potassium calcium phosphide (KCaP) in F4̄3m by r2SCAN => volume per atom 31 Å^3/atom
magnesium manganese arsenide (MgMn₂As₂) in P3̄m1 by r²SCAN+rVV10 => volume per atom 19 Å^3/atom
NaVO(PO₄) (sodium vanadyl phosphate) in Cc by r2SCAN => volume per atom 11 Å^3/atom; vs experimental value: NaVO(PO4) (P21/c): volume = 11.10 Å³/atom (293 K, diffraction)
rubidium potassium platinum telluride (RbK₃Pt₂Te₄) in Cm by r²SCAN+rVV10 => volume per atom 33 Å^3/atom
barium calcium titanium oxide (BaCaTi₂O₆) in I4mm by r2SCAN => volume per atom 12 Å^3/atom
cubic perovskite AgNiF₃ in Pm3̄m by HSE06+D3 => volume per atom 12 Å^3/atom
Eu4BiSbO in I4mm by r²SCAN+rVV10 => volume per atom 29 Å^3/atom
Lu₂O₂(SO₃) in Cc by r2SCAN => volume per atom 12 Å^3/atom
Bi2Ge5As2Te11 in R3m by r²SCAN+rVV10 => volume per atom 29 Å^3/atom
A15 Cr₃Ir by PBE => volume per atom 13 Å^3/atom; vs experimental value: volume = 12.71 Å³/atom (diffraction)
Cs₂TlSbI₆ in C2/m by r2SCAN => volume per atom 49 Å^3/atom
calcium actinium fluoride (CaAcF₅) in P4/mmm by r2SCAN => volume per atom 13 Å^3/atom
monoclinic yttrium oxide by PBE => volume per atom 14 Å^3/atom; vs experimental value: Y2O3 (Ia-3): volume = 14.90 Å³/atom (295 K, diffraction)
WReC in P63/mmc, no spin by r2SCAN => volume per atom 12 Å^3/atom
KTl2TaTe4 in I-42m by r²SCAN+rVV10 => volume per atom 36 Å^3/atom
yttrium nickel boride (YNiB₂) in Pnma by r2SCAN => volume per atom 12 Å^3/atom